Simulation summary

According to DFT-HSE06, Bi4GeTe7 (space group P-3m1) has a calculated energy band gap of 0.8 eV. In the lab, Bi4GeTe7 (P-3m1) shows a band gap of 0.22 eV (0 K, intrinsic conductivity against temperature).
According to DFT-PBE, calcium uranium carbide (Ca₅UC₄) (space group No. 5) has a calculated energy band gap of 0.0 eV.
At the r2SCAN+U level, magnesium iron oxide (MgFe₅O₈) (space group No. 216) shows a calculated energy band gap of 0.2 eV.
According to DFT-r2SCAN, intermetallic V₂Mn₃Fe₄Al₃ (space group No. 164) has a calculated energy band gap of 0.0 eV.
At the DD-r2SCANH with spin-orbit coupling level, potassium scandium indium selenide (KSc₂InSe₄) (space group No. 10) shows a calculated energy band gap of 1.2 eV.
According to DFT-HSE06, K2AuAs (space group Cmcm) has a calculated energy band gap of 1.5 eV.
At the DFT-r2SCAN level, Rb2PdF6 (space group Fm-3m) shows a calculated energy band gap of 2.8 eV.
According to GW (G₀W₀@r2SCAN), sodium rhenium oxide (NaReO₄) (space group No. 88) (start: r²SCAN) has a calculated energy band gap of 6.4 eV.
According to DFT-HSE06, KTeO₃ (space group No. 225) has a calculated energy band gap of 0.5 eV.
According to r2SCAN+rVV10, Ba₂TiPoO₆ (space group No. 146) has a calculated energy band gap of 2.6 eV.
At the DFT-HSE06 level, MgPt3O6 (space group Cmmm) shows a calculated energy band gap of 1.3 eV.
At the HSEsol level, CsBaPS₄ (space group No. 62) shows a calculated energy band gap of 3.4 eV.
At the DFT-HSE06 level, Cu3TaS4 (space group I-42m) shows a calculated energy band gap of 1.6 eV. As measured, Cu3TaS4 (sulvanite, P-43m) has a band gap of 2.75 eV.
According to DFT-HSE06, Lu2TeO6 (space group P312) has a calculated energy band gap of 4.6 eV.
At the DFT-HSE06 level, cesium cadmium fluoride (Cs₅Cd₂F₉) (space group No. 139) shows a calculated energy band gap of 6.1 eV.
At the DFT-HSE06 level, TlCoMn3O8 (space group P-3m1) shows a calculated energy band gap of 3.2 eV.
At the DFT-PBE level, intermetallic CaPd₂Al₃ (space group No. 191) shows a calculated energy band gap of 0.0 eV.
According to DFT-PBE, WSe2 (space group R3m) has a calculated energy band gap of 1.5 eV. Experiment gives WSe2 (phase not stated) a band gap of 1.2 eV (layer-type structure).
According to DFT-HSE06, SnBrCl (space group No. 38) has a calculated energy band gap of 3.4 eV.
At the DFT-HSE06 level, Sr3CaO4 (space group Cmmm) shows a calculated energy band gap of 4.8 eV.
At the DD-r2SCANH with spin-orbit coupling level, rubidium lutetium magnesium fluoride (RbLuMgF₆) (space group No. 216) shows a calculated energy band gap of 13.2 eV.
At the DD-r2SCANH with spin-orbit coupling level, Sr5SnBr6 (space group C2/m) shows a calculated energy band gap of 2.2 eV.
At the DFT-HSE06 level, cesium lithium gold telluride (CsLiAu₂Te₂) (space group No. 66) shows a calculated energy band gap of 2.2 eV.
At the DFT-PBE level, sodium iron bismuth arsenide (Na₄FeBi₄As) (space group No. 139) shows a calculated energy band gap of 0.0 eV.
At the DFT-HSE06 level, Tl₃AuTeO₅ (space group No. 2) shows a calculated energy band gap of 1.8 eV.
At the HSEsol level, zinc beryllium selenide (ZnBeSe₂) (space group No. 122) shows a calculated energy band gap of 3.5 eV.
At the r2SCAN+rVV10 level, SbAs₇ (space group No. 6) shows a calculated energy band gap of 0.2 eV.
According to DFT-r2SCAN, SrGe2 (space group P6/mmm) has a calculated energy band gap of 0.0 eV.
According to r2SCAN+U, manganese vanadium oxide (MnV₆O₇) (space group No. 148) has a calculated energy band gap of 2.2 eV.
According to DFT-HSE06, Ba₂SrTeO₆ (space group No. 87) has a calculated energy band gap of 5.3 eV.
According to DFT-r2SCAN, sodium barium zinc arsenide (Na₂BaZnAs₂) (space group No. 26) has a calculated energy band gap of 0.2 eV.
At the r2SCAN+U+rVV10 level, Co3TeO6 (space group R3) shows a calculated energy band gap of 1.9 eV.